First-principles data

Within vdW-DF3-opt2, beta-strontium carbodiimide in R-3m is found to have a volume per atom of 16.9 A^3/atom. Measurements on it find a volume of 17.12 Å³/atom (293 K, diffraction).